With r²SCAN + spin-orbit coupling, we obtain for ordered ZnSe0.75S0.25 [R3m, #160] a r²SCAN bandgap including SOC of 1.79 eV.
With r²SCAN + spin-orbit coupling, we obtain for B4O12Sc3Tl [R32, #155] a r²SCAN bandgap including SOC of 1.70 eV.
Calculations on BaAu2As4 (barium gold arsenide) [Fddd, #70] with r²SCAN + spin-orbit coupling yield a r²SCAN bandgap including SOC of 0.44 eV.
With r²SCAN + spin-orbit coupling, we obtain for VRuAs (vanadium ruthenium arsenide) [F-43m, #216] a r²SCAN bandgap including SOC of 0.43 eV.
With r²SCAN + spin-orbit coupling, we obtain for Ca2RhH5 [I4mm] a r²SCAN bandgap including SOC of 0.88 eV.
Calculations on MgO7P2Sn [P21/c, #14] with r²SCAN + spin-orbit coupling yield a r²SCAN bandgap including SOC of 4.06 eV.
Calculations on N4OSr8 [F-43m, #216] with r²SCAN + spin-orbit coupling yield a r²SCAN bandgap including SOC of 0.56 eV.
Calculations on H6LaO6P3 [P-1, #2] with r²SCAN + spin-orbit coupling yield a r²SCAN bandgap including SOC of 5.47 eV.
Measurements on GeLi2O3 (phase not stated) find an optical gap of 6.0 eV (approximate value, photoluminescence). Calculations on GeLi2O3 [C2/m, #12] with r²SCAN + spin-orbit coupling yield a r²SCAN bandgap including SOC of 5.29 eV.
Calculations on Pb6S5Se [C2/m, #12] with r²SCAN + spin-orbit coupling yield a r²SCAN bandgap including SOC of 0.12 eV.
Calculations on AcO6RhTe [P312, #149] with r²SCAN + spin-orbit coupling yield a r²SCAN bandgap including SOC of 2.36 eV.
With r²SCAN + spin-orbit coupling, we obtain for C10H16CdN6NiO2 [C2/c, #15] a r²SCAN bandgap including SOC of 3.60 eV.
With r²SCAN + spin-orbit coupling, we obtain for NaO4PRa [P3m1, #156] a r²SCAN bandgap including SOC of 5.14 eV.
With r²SCAN + spin-orbit coupling, we obtain for Mg2ScPaN4 (magnesium scandium protactinium nitride) [P2/m, #10] a r²SCAN bandgap including SOC of 1.41 eV.
With r²SCAN + spin-orbit coupling, we obtain for As4La2O9 [P-1, #2] a r²SCAN bandgap including SOC of 3.87 eV.
Calculations on Ba4PNI2 [P2/m] with r²SCAN + spin-orbit coupling yield a r²SCAN bandgap including SOC of 1.20 eV.
When Br9Rb3Sb2 (trigonal) is measured, the optical gap is 2.48 eV. With r²SCAN + spin-orbit coupling, we obtain for Br9Rb3Sb2 [P21/c, #14] a r²SCAN bandgap including SOC of 2.18 eV.
Calculations on AlNOZn [Pmc21, #26] with r²SCAN + spin-orbit coupling yield a r²SCAN bandgap including SOC of 1.59 eV.
Calculations on K3STaTe3 [R3m, #160] with r²SCAN + spin-orbit coupling yield a r²SCAN bandgap including SOC of 1.49 eV.
Calculations on Rb2Pb3Cl8 (rubidium lead chloride) [C2/m, #12] with r²SCAN + spin-orbit coupling yield a r²SCAN bandgap including SOC of 3.37 eV.
As measured, FOY (R-3m) has a band gap of 7.2 eV (powder). Calculations on FOY [Pbca, #61] with r²SCAN + spin-orbit coupling yield a r²SCAN bandgap including SOC of 5.48 eV.
Calculations on AsBr4Rb [Cmcm, #63] with r²SCAN + spin-orbit coupling yield a r²SCAN bandgap including SOC of 0.69 eV.
With r²SCAN + spin-orbit coupling, we obtain for ordered TlIn0.5Ga0.5Cl3 [R-3, #148] a r²SCAN bandgap including SOC of 2.49 eV.
Calculations on La2(SeO3)3 [P-1] with r²SCAN + spin-orbit coupling yield a r²SCAN bandgap including SOC of 4.48 eV.